Simulation summary

PoGa2Te4 (I4/m) / r2SCAN / min. optical phonon freq. at Γ (imag. as negative): 64.11 cm-1 / mean clamped-ion dielectric constant: 11.33 / long-wavelength refractive index n_∞ averaged over polarisation directions: 3.366
SrPdH6 (R-3m) / PBEsol / min. optical phonon freq. at Γ (imag. as negative): 92.68 cm-1
Ca3S2Se (P-3m1, no. 164), (10-10) biaxial strain, ε = -1.2% / r2SCAN / min. optical phonon freq. at Γ (imag. as negative): 114.4 cm-1 / isotropic average of the lattice thermal conductivity tensor at 300 K: 11.66 W/mK / phonon thermal conductivity κ_ph in the plane normal to c at 300 K: 12.29 W/mK / κ_ph ∥ c at 300 K: 10.43 W/mK / direction-averaged lattice contribution to the thermal conductivity at 300 K with every element isotopically pure: 12.39 W/mK
Rh5Cu (P4/mmm), at 4 GPa / PBEsol / min. optical phonon freq. at Γ (imag. as negative): 97.25 cm-1
TiN (P-62m, no. 189), lattice fixed to that of TiO / GFN1-xTB (tight binding) / min. optical phonon freq. at Γ (imag. as negative): 132.2 cm-1
Ca8LiPd3 (P422, no. 89) / PBEsol / min. optical phonon freq. at Γ (imag. as negative): 29.05 cm-1
Ti2NP (R3m, no. 160) / PBEsol / min. optical phonon freq. at Γ (imag. as negative): 264.5 cm-1
Ge2N2O (Cmc2_1, no. 36) / PET-OMAD-S (machine-learned potential) / min. optical phonon freq. at Γ (imag. as negative): 133.1 cm-1
CdSb2 (I4_122, no. 98) / LDA / min. optical phonon freq. at Γ (imag. as negative): 31.84 cm-1
Au3Ag (Pmm2, no. 25), P = 1.5 GPa / r2SCAN / min. optical phonon freq. at Γ (imag. as negative): 46.42 cm-1
PdCu2Sn2 (P-6m2, no. 187) / HSE06 / min. optical phonon freq. at Γ (imag. as negative): 41.68 cm-1
Ba2CdCu (R3m, no. 160) / HSE06 / min. optical phonon freq. at Γ (imag. as negative): 41.00 cm-1
LaPtGe3 (I4mm, no. 107), +1.5% uniaxial strain parallel to [001] / HSE06 / min. optical phonon freq. at Γ (imag. as negative): 78.17 cm-1
CuAgAl2C2O2Cl8 (P1, no. 1), -1.5% uniaxial strain parallel to [010] / r2SCAN+D3(BJ) / min. optical phonon freq. at Γ (imag. as negative): 28.03 cm-1
FrK2F3 (P-3m1, no. 164), -1.2% uniaxial strain parallel to [0001] / PBEsol / min. optical phonon freq. at Γ (imag. as negative): 51.49 cm-1 / mean clamped-ion dielectric constant: 2.308 / long-wavelength refractive index n_∞ averaged over polarisation directions: 1.519 / refractive index difference n_e − n_o: -0.037
HfO2 (P42/nmc), -1.2% biaxial strain in the (100) plane / r2SCAN (remark: doubtful: two programs disagree under PBEsol) / min. optical phonon freq. at Γ (imag. as negative): 12.58 cm-1
Heusler TiCo2Al (Fm-3m), +3.6% biaxial strain in the (001) plane, other dimensions held / PBEsol / min. optical phonon freq. at Γ (imag. as negative): 190.3 cm-1
Sc3Cu2Zn (P4/mmm, no. 123), +1% uniaxial strain parallel to [110] / LDA / min. optical phonon freq. at Γ (imag. as negative): 100.3 cm-1
LaTaO4 (Cmc21), +2% uniaxial strain along [010] / r2SCAN / min. optical phonon freq. at Γ (imag. as negative): 55.31 cm-1 / mean clamped-ion dielectric constant: 4.672 / long-wavelength refractive index n_∞ averaged over polarisation directions: 2.161; vs measured: unstrained LaTaO4 (monoclinic P21/c): electronic permittivity 4.63 (ceramic, 300 K, infrared reflectivity fit)
Na2CdSiSe2Te2 (C2, no. 5) / r2SCAN / min. optical phonon freq. at Γ (imag. as negative): 48.06 cm-1 / mean clamped-ion dielectric constant: 6.034 / long-wavelength refractive index n_∞ averaged over polarisation directions: 2.457
Pb5SnTe6 (C2/m), +2.25% biaxial strain in the (100) plane / GFN1-xTB (tight binding) / min. optical phonon freq. at Γ (imag. as negative): 22.94 cm-1
Ba2ScO3F (P4/nmm, no. 129), -1.6% uniaxial strain parallel to [001] / PET-OMat-S (machine-learned potential) / min. optical phonon freq. at Γ (imag. as negative): 43.75 cm-1
LaAu2Zn2 (I4/mmm, no. 139), +1.5% [001] uniaxial strain, lateral dimensions fixed / HSE06 / min. optical phonon freq. at Γ (imag. as negative): 57.15 cm-1
B5As2P3 (R3m, no. 160) / r2SCAN / min. optical phonon freq. at Γ (imag. as negative): 121.1 cm-1 / mean clamped-ion dielectric constant: 8.970 / long-wavelength refractive index n_∞ averaged over polarisation directions: 2.995 / refractive index difference n_e − n_o: 0.011
Zr3SiSe (Cmcm, no. 63), (001) biaxial strain, ε = +2.4% / r2SCAN / min. optical phonon freq. at Γ (imag. as negative): 69.09 cm-1
CdSnF6 (Fm-3m), on the lattice of CaSnF6 / PBEsol / min. optical phonon freq. at Γ (imag. as negative): -28.76 cm-1 / mean clamped-ion dielectric constant: 2.111 / long-wavelength refractive index n_∞ averaged over polarisation directions: 1.453 / refractive index difference n_e − n_o: 0.000
BaGa3In (I4mm, no. 107) / LDA / min. optical phonon freq. at Γ (imag. as negative): 47.63 cm-1
Ra2ZnSeO6 (Fm-3m, no. 225) / AM05+U / min. optical phonon freq. at Γ (imag. as negative): 56.77 cm-1
In3Ga4P6As (R3m, no. 160), (0001) biaxial strain, ε = +1.5% / HSE06 / min. optical phonon freq. at Γ (imag. as negative): 36.99 cm-1
Hg2SeTe (P3m1), +0.75% uniaxial strain along [1-100] / PET-OMAD-S (machine-learned potential) / min. optical phonon freq. at Γ (imag. as negative): 12.65 cm-1
Mg2SnHg3Se3Te3 (Cm), on the lattice of Mg2ZnHg3Se3Te3 / PBEsol / min. optical phonon freq. at Γ (imag. as negative): 15.13 cm-1
TaPd (P4/nmm, no. 129), (001) biaxial strain, ε = -1.5% / PBEsol / min. optical phonon freq. at Γ (imag. as negative): 135.2 cm-1